According to PET-OMAD-S (machine-learned potential), W5MoAl2 (space group P-4m2) (remark: without LO-TO splitting) has a top zone-centre optical mode of 344 1/cm.

According to hybrid DFT (HSE06), Ca3NBi (space group P63/mmc, No. 194) (keeping the Ca3NSb lattice) (remark: without LO-TO splitting) has a top zone-centre optical mode of 615 1/cm.

According to DFT (r2SCAN), ordered Al0.5In0.5O (space group I4mm, No. 107) (uniaxial [110] strain of +1%) (remark: without LO-TO splitting) has a top zone-centre optical mode of 630 1/cm.

At the PET-MAD-S 1.6+D3(BJ) (machine-learned potential) level, Na3LuCl6 (space group R3, No. 146) (remark: without LO-TO splitting) shows a top zone-centre optical mode of 268 1/cm.

According to DFT (PBEsol), Sr3Al2As4 (space group C2/c, No. 15) (under 0.5 GPa) (remark: without LO-TO splitting) has a top zone-centre optical mode of 347 1/cm.

According to BEEF-vdW, ZrPtSn (space group F-43m) (+3% uniaxial strain along [001]) (remark: without LO-TO splitting) has a top zone-centre optical mode of 181 1/cm.

At the PET-MAD-S 1.6 (machine-learned potential) level, KLiCdS2 (space group I-4m2, No. 119) (remark: without LO-TO splitting) shows a top zone-centre optical mode of 340 1/cm.

At the hybrid DFT (HSE06) level, HgSiTe (space group Pmn21) (remark: without LO-TO splitting) shows a top zone-centre optical mode of 259 1/cm.

According to DFT (r2SCAN), CaF2 (space group Fm-3m, No. 225) (ε = +2% along [110], all other strain components zero) (remark: without LO-TO splitting) has a top zone-centre optical mode of 324 1/cm. Experiment gives unstrained CaF2 (fluorite, Fm-3m) a highest zone-centre phonon of 320 cm⁻¹ (Raman spectroscopy).

At the DFT (PBEsol) level, ordered Cd0.4Hg0.4Zn0.2Se (space group Cm, No. 8) (biaxially strained by +1.5% in the (001) plane) (remark: without LO-TO splitting) shows a top zone-centre optical mode of 205 1/cm.

At the AM05 level, chalcopyrite AgGaS2 (space group I-42d, No. 122) (remark: without LO-TO splitting) shows a top zone-centre optical mode of 346 1/cm. Experiment gives it a highest zone-centre phonon of 368.3 cm⁻¹ (E(TO) mode).

According to DFT (PBEsol), ordered Ba1.5Sr0.5ZnPSb (space group Pm, No. 6) (keeping the Ba3SrZn2As2Sb2 lattice) (remark: without LO-TO splitting) has a top zone-centre optical mode of 343 1/cm.

According to MACE-MPA-0+D3(BJ) (machine-learned potential), Ba3SiSe5 (space group I4/mcm, No. 140) (remark: without LO-TO splitting) has a top zone-centre optical mode of 438 1/cm.

According to DFT (PBEsol), ordered In0.2Ga0.8P0.2As0.8 (space group R3m, No. 160) (biaxially strained by +0.75% in the (0001) plane) (remark: without LO-TO splitting) has a top zone-centre optical mode of 350 1/cm.

According to SevenNet-l3i5 (machine-learned potential), Ti4NbV3Si4 (space group I-42m, No. 121) (remark: without LO-TO splitting) has a top zone-centre optical mode of 397 1/cm.

According to hybrid DFT (HSE06), Cd3Zn2STe4 (space group Cm) (-3.6% biaxial strain in the (010) plane, other dimensions held) (remark: without LO-TO splitting) has a top zone-centre optical mode of 313 1/cm.

According to DFT (r2SCAN), Ba2Mg3In (space group R-3m, No. 166) (keeping the Ba2Mg3Al lattice) (remark: without LO-TO splitting) has a top zone-centre optical mode of 227 1/cm.

At the DFT (r2SCAN) level, In5NP3As (space group Imm2, No. 44) (remark: without LO-TO splitting) shows a top zone-centre optical mode of 400 1/cm.

According to r2SCAN+D3(BJ), SnSi5C6 (space group P3m1, No. 156) (remark: without LO-TO splitting) has a top zone-centre optical mode of 955 1/cm.

At the DFT (PBEsol) level, Mg3La3Zn2Al (space group P-62m, No. 189) (remark: without LO-TO splitting) shows a top zone-centre optical mode of 274 1/cm.

At the hybrid DFT (HSE06) level, ZrS (space group I41md, No. 109) (remark: without LO-TO splitting) shows a top zone-centre optical mode of 346 1/cm.

At the DFT (r2SCAN) level, ordered InP0.4As0.4Sb0.2 (space group Imm2, No. 44) (remark: without LO-TO splitting) shows a top zone-centre optical mode of 315 1/cm.

At the PET-OMat-S+D3(BJ) (machine-learned potential) level, In4NSbPAs (space group Cm, No. 8) (uniaxial [010] strain of +1.5%) (remark: without LO-TO splitting) shows a top zone-centre optical mode of 481 1/cm.

According to SevenNet-l3i5 (machine-learned potential), Ta6C5 (space group C2/m) (+1% biaxial strain in the (001) plane) (remark: without LO-TO splitting) has a top zone-centre optical mode of 678 1/cm.

At the DFT (r2SCAN) level, NaAuBaTeSe (space group P2) (-2.4% uniaxial strain along [010], other dimensions held) (remark: without LO-TO splitting) shows a top zone-centre optical mode of 226 1/cm.

At the SevenNet-l3i5 (machine-learned potential) level, A15 Ti3Ir (remark: without LO-TO splitting) shows a top zone-centre optical mode of 321 1/cm.

At the rVV10 level, SO2 (space group P1, No. 1) (under 2 GPa) (remark: without LO-TO splitting) shows a top zone-centre optical mode of 1207 1/cm. Experimentally, SO2 (Aea2) at ambient pressure has a highest zone-centre phonon of 1322 cm⁻¹ (infrared absorption).

At the r2SCAN+D3(BJ) level, Sn3GeS2Se6 (space group P3m1) (+2.4% uniaxial strain along [1-100], other dimensions held) (remark: without LO-TO splitting) shows a top zone-centre optical mode of 324 1/cm.

At the optB88-vdW level, Cr3Si (space group Fm-3m, No. 225) (remark: doubtful; without LO-TO splitting) shows a top zone-centre optical mode of 368 1/cm.

According to DFT (PBEsol), GaAl3N3As (space group Pm, No. 6) (ε = +1.6% along [100], all other strain components zero) (remark: without LO-TO splitting) has a top zone-centre optical mode of 691 1/cm.

At the rVV10 level, ordered HfS1.25Te0.75 (space group Pm, No. 6) (uniaxial [100] strain of +1.6%) (remark: without LO-TO splitting) shows a top zone-centre optical mode of 299 1/cm.

According to DFT (r2SCAN), MgSnO3 (space group Pnma, No. 62) (remark: without LO-TO splitting) has a top zone-centre optical mode of 720 1/cm.